Formula; Space group; Case; Method; Remark; Result; observed
BiSnSrBaO6; F-43m; -; rSCAN; -; theoretical bandgap energy 0.00 eV; -
AgSrAs; P-6m2; -; LDA; -; E_form -0.79 eV per atom; -
B2Al2NP3; P3m1; uniaxial strain ∥ [11-20]: +0.5%; r²SCAN; -; mean lateral strain ε_lat -0.077 %; -
Zr2PdSi2; C2/m; -; SOGGA; -; E_form -1.08 eV per atom; -
Ni9TiZrY; R3m; under biaxial strain of +2% in the (0001) plane, other dimensions fixed; vdW-DF2; -; theoretical bandgap energy 0.00 eV; -
Sc2Fe6N; P4/mmm; -; PBEsol+SOC; -; theoretical bandgap energy 0.00 eV; -
BaPbHgO2Br2; Cm; -; HSE06; -; "theoretical direct gap Eg,dir 3.904 eV; Hill shear modulus 13.62 GPa; aggregate Young's modulus Y (VRH) 35.34 GPa; Voigt-Reuss-Hill Poisson ratio ν_VRH 0.297; longitudinal sound speed in the polycrystalline material 2.629 km s⁻¹; vt (polycrystal) 1.412 km s⁻¹"; -
Sn5NiU; P4/mmm; -; GGA-PBEsol; -; lowest zone-center optical phonon frequency (negative if imaginary) 53.25 cm-1; -
GaFeRuCr; F-43m; at the lattice parameters of CrRuFeAl; LAK; -; "average DOS within approximately ±0.2 eV of the Fermi level 0.883 states/eV per atom; Fermi-surface average of vF 2.429 10⁵ m/s; spin polarization near the Fermi level -13.96 %; largest on-site spin moment 2.840 μB"; -
Sn4CuAu2; R-3m; -; WC; doubtful: it includes the strain energy of another functional's geometry; E_form -0.07 eV per atom; -
CaO4; P2/m; -; r2SCAN+rVV10; -; E_form -1.11 eV per atom; -
ordered ZnSe0.2Te0.8; I-4; -; PET-MAD-S 1.6 (machine-learned potential); -; E_form -0.64 eV per atom; -
chalcopyrite ZnSiP2; I-42d; biaxial ε∥ = -2.4%, (110) plane; evGW0@r2SCAN; -; theoretical direct gap Eg,dir 1.729 eV; unstrained ZnSiP2 (I-42d): smallest direct gap 2.96 eV (300 K, electroreflectance)
β-TaNO; -; +1.5% [001]/[010] shear strain; r²SCAN; -; "strain energy 0.860 meV/atom; shear component of the stress tensor 1.720 GPa"; -
Ag4FeY5; P4/mmm; -; MACE-MPA-0 (machine-learned potential); -; "Hill shear modulus 31.01 GPa; aggregate Young's modulus Y (VRH) 79.98 GPa; elastic modulus C11 102.6 GPa; elastic modulus C12 39.91 GPa; elastic modulus C13 47.19 GPa; elastic modulus C33 96.90 GPa"; -
SnCo2Ti; P4/mmm; biaxial ε∥ = -1%, (001) plane; PBEsol+DMFT; -; "largest screened d-shell local moment in the paramagnetic phase 0.430 μB; highest instantaneous on-site magnetic moment of the d electrons 1.599 μB; effective mass enhancement 1.694"; -
AgZrGe; I4/mmm; at the lattice parameters of ZrCuGe; r²SCAN; -; theoretical bandgap energy 0.00 eV; -
ordered InP0.5As0.5; P-3m1; -; PET-OMat-S (machine-learned potential); -; lowest zone-center optical phonon frequency (negative if imaginary) 14.38 cm-1; -
ZnCdMg2O4; Pm; uniaxial strain ∥ [100]: +1.6%; GGA-PBEsol; without LO-TO splitting; maximum zone-center phonon frequency (no LO-TO splitting) 581 cm-1; -
C6H16ClIN2Zn; C2/c; P = 2 GPa; rVV10; without LO-TO splitting; maximum zone-center phonon frequency (no LO-TO splitting) 3097 cm-1; -
Zr5HfO6; P-62m; -; HSE06; -; "elastic modulus C44 145.1 GPa; Voigt-Reuss-Hill Poisson ratio ν_VRH 0.240; longitudinal sound speed in the polycrystalline material 7.076 km s⁻¹; vt (polycrystal) 4.139 km s⁻¹; θD from the mean sound velocity 586.2 K"; -
Sn4MoC5; P3m1; -; r²SCAN; -; E_form 0.75 eV per atom; -
LaSO; Cmce; -; GGA-PBEsol; -; median ħω of optical transitions 6.479 eV; -
Ti3STe5; P3m1; -; HSE06+D3(BJ); -; average DOS within approximately ±0.2 eV of the Fermi level 0.231 states/eV per atom; -
Bi2Ga2Ca; P63/mmc; -; r²SCAN; -; V/N 30.0 Å³/atom; -
NiFe; Pm-3m; at the lattice parameters of FePd; GGA-PBEsol; -; "nearest-neighbor distance averaged over all atoms 2.604 angstrom; ⟨dNN⟩ (Ni site, 8-fold coordination) 2.604 angstrom"; -
VCoSi; Pnma; +1% biaxial strain in the (010) plane; r²SCAN; -; V/N 11.9 Å³/atom; unstrained VCoSi (Pnma): volume 12.23 Å³/atom (293 K, diffraction)
BaSrPb; P4/nmm; -; HISS; -; "elastic modulus C13 16.50 GPa; elastic modulus C33 43.64 GPa; elastic modulus C44 11.04 GPa; Voigt-Reuss-Hill Poisson ratio ν_VRH 0.251; longitudinal sound speed in the polycrystalline material 2.728 km s⁻¹; vt (polycrystal) 1.572 km s⁻¹"; -
Al2Ga3Zr3; Pmmm; biaxial ε∥ = +1.5%, (100) plane; HSE06; -; theoretical bandgap energy 0.00 eV; -
Co4EuP3; P4/mmm; -; SevenNet-0 (machine-learned potential); without LO-TO splitting; maximum zone-center phonon frequency (no LO-TO splitting) 371 cm-1; -
RhRuZrMg; P-43m; -; r2SCAN+rVV10; doubtful: it includes the strain energy of another functional's geometry; energy relative to the ordered F-43m structure 8.751 meV/atom; -
Be5Hg3S7Se; P3m1; biaxial ε∥ = +1.6%, (10-10) plane; GGA-PBEsol; -; "strain energy 4.305 meV/atom; mean in-plane stress σ∥ (positive = tensile) 2.391 GPa"; -